First-principles data

Crystal & Space group & lab value & Theory & Theoretical band gap [eV] \\
\hline
Ruddlesden-Popper SnSr$_{2}$O$_{4}$ & I4/mmm & SnSr2O4 (Cmce): optical gap = 4.6 eV (roughly, at an unstated temperature, by optical absorption) & HSE06 & 4.51 \\